First-principles data

## NaBOB (Cmcm, No. 63)
r²SCAN results
V/N: 12 Å^3/atom
lab value: volume 11.74 Å³/atom (295 K, diffraction)

## BaMgRhZn2 (P4/mmm)
r²SCAN results
V/N: 24 Å^3/atom

## BaRhBi2 (Cmcm, No. 63)
r2SCAN+rVV10 results
V/N: 30 Å^3/atom

## La4Mg3Sn (R-3m, No. 166)
r²SCAN results
V/N: 31 Å^3/atom